Simulation summary

Compound  Symmetry  System  observed  Functional  Remark  Result
AgCuSnTe3  P21/m  +1.6% uniaxial strain along [100], other dimensions held  -  HSE  -  calculated E_gap 0.00 eV
Cr-Mn-Cu compound CrMn₂Cu  Fm-3m  -  -  r²SCAN  doubtful: the cell is unstable against strain in DFT  stiffness matrix element C11 -228.2 GPa; stiffness matrix element C12 -53.73 GPa; stiffness matrix element C44 112.4 GPa
Nb-Mo-Ni compound Nb₃Mo₃Ni₂  P4mm  -  -  MACE-MPA-0 (machine-learned potential)  without LO-TO splitting  highest phonon wavenumber at q = 0 (without LO–TO splitting) 218 cm^-1
HfTiNi₂Cu₂In₂  I-4  -  -  LDA  -  mean density of states in a window of roughly ±0.4 eV centred on EF 0.583 states/eV per atom
titanium niobium molybdenum oxide (TiNbMo₂O₆)  R3  -  -  SevenNet-l3i5 (machine-learned potential)  doubtful: it relaxed to a cell whose proportions differ from the given one's by over 8%  V/N 11.9 Å3/atom
Al₂NAs  R-3m  -  -  SOGGA  -  calculated E_gap 0.00 eV
Ta₂W₄C₃N₃  P3m1  -  -  HSE  -  V/N 10.4 Å3/atom
Ag₂InAsS₄  Ama2  -  -  r²SCAN  -  V/N 24.2 Å3/atom
Ti-Fe-Co-In compound Ti₈FeCo₃In₄  P1  -  -  r²SCAN  -  unit-cell parameter a 6.176 Å; cell length b 6.443 Å; c-axis lattice parameter 7.601 Å; ρ 6.694 g cm⁻³; mean nearest-neighbour (NN) spacing 2.445 Å; minimum first-shell distance around In 2.685 Å
Sr-Pt-Pb compound SrPtPb  P2₁3  biaxially strained by +3% in the (001) plane  -  r²SCAN  -  ρ 8.771 g cm⁻³; mean nearest-neighbour (NN) spacing 2.859 Å; minimum first-shell distance around Pt 2.702 Å; longest Pt bond length in the first coordination shell 2.710 Å; (001) out-of-plane strain -3.107 %
C₄H₅N₃O₅  P-1  -  -  HSE06+D3(BJ)  without LO-TO splitting  highest phonon wavenumber at q = 0 (without LO–TO splitting) 3706 cm^-1
Sr₂AsBr  R-3m  -  -  GGA-PBEsol  -  stiffness matrix element C13 18.73 GPa; stiffness matrix element C33 41.55 GPa; stiffness matrix element C44 18.47 GPa; Poisson's ratio (Hill) 0.245; longitudinal sound speed in the polycrystalline material 3.593 km/s; transverse wave speed cT in a polycrystalline solid 2.088 km/s
TiTa₃C₃Si  R3m  -  -  HSE  doubtful: it includes the strain energy of another functional's geometry  E_f -0.70 eV/atom
Nb₃TiC₂Ge₂  P3m1  -  -  r2SCAN+SOC  -  calculated E_gap 0.00 eV
CrCo4Ga3  P4/mmm  at 8 GPa  -  TASK  -  mean density of states in a window of roughly ±0.2 eV centred on EF 0.500 states/eV per atom; spin polarisation near the Fermi level 55.45 %; largest on-site spin moment 2.083 μB
Hf-Zr-Ni-Au compound HfZrNi₂Au  Cmmm  biaxially strained by -1% in the (001) plane  -  BEEF-vdW  -  calculated E_gap 0.00 eV
SiO2  Cc  -0.75% biaxial strain in the (001) plane  -  MACE-MPA-0 (machine-learned potential)  -  E_strain 0.349 meV atom⁻¹; direction-averaged in-plane stress σip (positive for tension) -0.480 GPa
lanthanum aluminum lead germanide (La₂Al₂Pb₃Ge)  P3m1  -  -  WC  -  mean density of states in a window of roughly ±0.2 eV centred on EF 0.540 states/eV per atom
LuTl3  Pm-3m  -  a = 4.653 Å (diffraction)  GGA-PBEsol  -  ρ 13.05 g cm⁻³; mean nearest-neighbour (NN) spacing 3.285 Å; unit-cell parameter a 4.646 Å; mean distance between the lutetium site and the 12 closest atoms 3.285 Å
barium scandium silver selenide (BaScAgSe₃)  P2₁/m  -  -  SCAN0  -  calculated min. direct gap 2.515 eV
TiAl2  I41/amd  -1.5% biaxial strain in the (001) plane  -  LAK  -  mean density of states in a window of roughly ±0.4 eV centred on EF 0.400 states/eV per atom
Hf-Fe-Al compound HfFe₂Al  Fm-3m  -  -  GGA-PBEsol  -  V/N 13.1 Å3/atom
Mo2Co  I4/mcm  -  -  SG4  -  mean density of states in a window of roughly ±0.2 eV centred on EF 1.066 states/eV per atom
TiMoPt4Ag2  P-4m2  -  -  GGA-PBEsol  -  total magnetic moment per atom 0.42 Bohr magnetons per atom